{"compound": "Ag2GaAlTe4", "space_group": "I-4", "method": "DD-RSH-CAM with spin-orbit coupling", "theoretical energy band gap [eV]": 1.71}
{"compound": "CuHg2AlS4", "space_group": "I-4", "method": "DD-RSH-CAM with spin-orbit coupling", "theoretical energy band gap [eV]": 1.82}
{"compound": "Pd5ZnAl2", "space_group": "Pbam", "method": "r²SCAN+rVV10", "theoretical energy band gap [eV]": 0.00}
{"compound": "stannite Cu2ZnSiTe4", "space_group": "I-42m", "method": "an optimally tuned hybrid with spin-orbit coupling", "theoretical energy band gap [eV]": 0.96, "lab value": "band gap = 1.47 eV (tetragonal)"}
{"compound": "Ba2ThZrO6", "space_group": "C2/m", "method": "HSE06", "theoretical energy band gap [eV]": 5.37}
{"compound": "Bi6TeO12", "space_group": "R-3", "method": "r²SCAN", "theoretical energy band gap [eV]": 2.90}
{"compound": "Dy3Ga5O12", "space_group": "Ia-3d", "method": "HSE06", "remark": "4f levels left out", "theoretical energy band gap [eV]": 5.29}
{"compound": "monoclinic ZnAs2", "method": "HSE06", "theoretical energy band gap [eV]": 0.94, "lab value": "band gap = 0.9 eV (298 K)"}
{"compound": "SrTa2N4", "space_group": "Cmcm", "method": "r²SCAN", "theoretical energy band gap [eV]": 0.62}
{"compound": "Sr3Ga2O6", "space_group": "Cmc21", "method": "TASK", "theoretical energy band gap [eV]": 4.59}
{"compound": "BaMnSe2", "space_group": "Pnma", "method": "HSE06", "theoretical energy band gap [eV]": 2.65}
{"compound": "Ba3ZnO4", "space_group": "Pnma", "method": "HSE06", "theoretical energy band gap [eV]": 4.36}
{"compound": "Rb2S5", "space_group": "P2_12_12_1", "method": "DD-RSH-CAM with spin-orbit coupling", "theoretical energy band gap [eV]": 3.77}
{"compound": "Zr3GeO8", "space_group": "I-42m", "method": "PBE0", "theoretical energy band gap [eV]": 6.53}
{"compound": "MgZn2S3", "space_group": "Cmc2_1", "method": "G0W0 with spin-orbit coupling", "theoretical energy band gap [eV]": 4.37}
{"compound": "Aurivillius-phase SrBi4Ti4O15", "space_group": "Cmc2_1", "method": "HSE06", "theoretical energy band gap [eV]": 4.14}
{"compound": "Hf3GeO8", "space_group": "I-42m", "method": "HSE06", "theoretical energy band gap [eV]": 6.37}
{"compound": "Cu2O", "space_group": "Pn-3m", "method": "an optimally tuned hybrid with spin-orbit coupling", "theoretical energy band gap [eV]": 2.08, "lab value": "band gap = 2.2 eV (0 K)"}
{"compound": "chalcopyrite ZnSiN2", "method": "HSE06", "theoretical energy band gap [eV]": 4.59}
{"compound": "Ba2AuBi", "space_group": "Fm-3m", "method": "optB86b-vdW", "theoretical energy band gap [eV]": 0.47}
{"compound": "Sr3CaHf4O12", "space_group": "Pm", "method": "HSE06", "theoretical energy band gap [eV]": 5.91}
{"compound": "CaBi2Te4", "space_group": "R-3m", "method": "r²SCAN+rVV10", "remark": "without spin-orbit coupling", "theoretical energy band gap [eV]": 1.04}
{"compound": "BaZn(CO3)2", "space_group": "R-3", "method": "r²SCANh", "theoretical energy band gap [eV]": 5.58}
{"compound": "double perovskite Sr2ZnMoO6", "space_group": "I4/m", "method": "evGW0", "theoretical energy band gap [eV]": 4.29, "lab value": "band gap = 2.7 eV (powder, diffuse reflectance)"}